RbFeSe2 (C2/c): calculated and measured properties

### Néel temperature
| source | value | notes |
|---|---|---|
| r2SCAN meta-GGA | 270 K | calculated |
| experiment | 248 K | by Mössbauer spectroscopy, on needle-shaped crystals |